First-principles data

| compound | space group | system | experiment | functional | index of refraction n at a wavelength of 589 nm accounting for electron-hole attraction |
|---|---|---|---|---|---|
| tetragonal ordered Sc₀.₂₅Ga₀.₂₅Al₀.₅N | P-42m | uniaxial strain ε = -4.5% along [001] | - | HSE06+BSE | 2.426 |
| Ba2I3Br | P-4m2 | - | - | HSE06+BSE | 2.165 |
| ZnAl₂O₄ spinel | - | uniaxial strain ε = -0.75% along [111] | unstrained ZnAl2O4 (spinel, Fd-3m): refractive index = 1.805 (at 589 nm, artificial) | HSE06+BSE | 1.832 |
| trigonal MgZn₅O₆ | P-3m1 | uniaxially strained by +1% along [0001], zero transverse strain | - | HSE06+BSE | 2.109 |
| tetragonal HfSnO₄ | I-4m2 | - | - | HSE06+BSE | 2.040 |
| Li6OSI2 | Fm-3m | - | - | HSE06+BSE | 2.284 |
| triclinic ordered MgSi₀.₇₅Ge₀.₂₅N₂ | P1 | - | - | HSE06+BSE | 2.190 |
| ilmenite-type ZnSiO3 | R-3 | at 5 GPa | ZnSiO3 (amorphous) at ambient pressure: refractive index = 1.65 (at 589 nm) | HSE06+BSE | 1.903 |
| wurtzite AlN | P6₃mc | - | refractive index = 2.1 (wurtzite, at 555 nm, 300 K) | HSE06+BSE | 2.095 |
| CsRbK4Te2H2 | I4/mmm | -4.5% uniaxial strain along [110] | - | HSE06+BSE | 2.365 |
| AlInO2 | I4mm | - | - | G0W0+BSE | 2.394 |
| tetragonal Ra₂MgF₆ | I4/mmm | - | - | HSE06+BSE | 1.619 |
| rhombohedral Cd₂YSbO₆ | R3 | - | - | G0W0+BSE | 2.076 |
| rhombohedral BaGeO₃ | R-3 | +1% (11-20) biaxial strain | unstrained BaGeO3 (hexagonal): refractive index = 1.726 (at 589 nm, greatest principal value) | HSE06+BSE | 2.077 |
| orthorhombic CdAl₂O₄ | Pnma | - | - | HSE06+BSE | 2.010 |
| Ca2Pb3O8 | C2/m | at 15 GPa | - | HSE06+BSE | 2.219 |
| rhombohedral CsBaBr₃ | R-3c | - | - | HSE06+BSE | 1.842 |
| BaMgO2 | P3121 | - | - | HSE06+BSE | 1.932 |
| BaSr2O3 | P-3m1 | - | - | HSE06+BSE | 2.043 |
| orthorhombic BAl₂N₃ | Cmc2₁ | - | - | HSE06+BSE | 2.171 |
| ZnHfN2 | P3m1 | at 20 GPa | - | G0W0+BSE | 2.860 |
| cubic MgO | Fm-3m | uniaxial strain ε = +1.6% along [110] | unstrained MgO (periclase, Fm-3m): refractive index = 1.735 (at 589 nm) | G0W0+BSE | 1.776 |
| tetragonal ZnTa₂O₆ | P4₂/mnm | uniaxial strain ε = +3% along [001] | - | HSE06+BSE | 2.384 |
| monoclinic HfO₂ | P2₁/c | +1.12% shear deformation between [001] and [010] | HfO2 (monoclinic, P21/c): refractive index = 2.01 (film, at 550 nm, spectroscopic ellipsometry) | G0W0+BSE | 2.204 |